{"compound": "bismuth selenide (Bi2Se3)", "space_group": "No. 62", "system": "biaxially strained by -1.5% in the (010) plane", "method": "PET-OMat-S+D3(BJ) (machine-learned potential)", "cell volume per atom [Å3/atom]": 26.9, "measured": "unstrained Bi2Se3 (Pnma): volume 28.11 Å³/atom (diffraction)"}
{"compound": "KGeI3", "space_group": "Pm-3m", "method": "DFT (PBEsol)", "Poisson's ratio (Hill)": 0.263, "longitudinal acoustic velocity (polycrystalline average) [km/s]": 2.966, "transverse sound velocity vt of the polycrystalline aggregate [km/s]": 1.681, "ΘD (elastic) [K]": 164.4}
{"compound": "GeSSe", "system": "2D sheet, both in-plane lattice constants changed by +4%", "method": "WC", "calculated bandgap energy [eV]": 0.34}
{"compound": "GaAlN2", "space_group": "P3m1", "method": "GW (G0W0 from PBE)", "calculated bandgap energy [eV]": 4.16}
{"compound": "boron phosphide (BP)", "system": "2D sheet", "method": "DFT (PBE)", "remark": "without LO-TO splitting", "highest Γ-point phonon frequency [cm^-1]": 956}
{"compound": "HfSiC2", "space_group": "No. 186", "method": "DFT (PBE)", "calculated bandgap energy [eV]": 1.05}
{"compound": "InGaAl2Sb4", "space_group": "Cm", "method": "HSE06@PBE", "calculated bandgap energy [eV]": 1.10}
{"compound": "VTi2ZrN4", "space_group": "No. 10", "system": "biaxially strained by +1% in the (010) plane", "method": "DFT (PBEsol)", "net magnetic moment μ [μB per atom]": 0.08}
{"compound": "ScBN2", "space_group": "No. 156", "system": "constrained to the AlBN2 lattice", "method": "DFT (PBEsol)", "remark": "without LO-TO splitting", "highest Γ-point phonon frequency [cm^-1]": 1246}
{"compound": "LaPt2GeSi", "space_group": "No. 25", "method": "DFT (PBE)", "cell volume per atom [Å3/atom]": 19.4}
{"compound": "K4PtNi", "space_group": "R-3m", "system": "+2% uniaxial strain along [1-100], other dimensions held", "method": "PET-OMat-S (machine-learned potential)", "energy relative to the unstrained structure [meV atom⁻¹]": 0.744, "uniaxial stress σ (positive in tension) [GPa]": 0.307}
{"compound": "ordered In0.5Al0.5P", "space_group": "No. 160", "system": "biaxially strained by -2% in the (0001) plane", "method": "DFT (PBE)", "me* [m0]": 0.37}
{"compound": "PtCuAl4", "space_group": "No. 123", "system": "P = 2 GPa", "method": "DFT (PBE)", "a [Å]": 4.198, "unit-cell edge length c [Å]": 5.743, "ρ [g/cm³]": 6.013, "nearest-neighbor distance averaged over all atoms [Å]": 2.530, "shortest Al–X distance (X in the first shell) [Å]": 2.523, "distance from Al to its farthest first-shell neighbor [Å]": 2.969}
{"compound": "Pb4FeRuTa2O12", "space_group": "I4/mmm", "method": "r2SCAN meta-GGA", "DOS within ~0.4 eV of EF [states/eV per atom]": 0.131, "spin polarisation in the vicinity of the Fermi level [%]": -95.88, "largest on-site spin moment [μ_B]": 3.728}
{"compound": "Al3PAsSb", "space_group": "No. 156", "method": "DFT (PBEsol)", "cell volume per atom [Å3/atom]": 24.1}
{"compound": "ZnSO4", "space_group": "F-43m", "method": "DFT (PBE)", "calculated minimum direct energy gap [eV]": 4.301}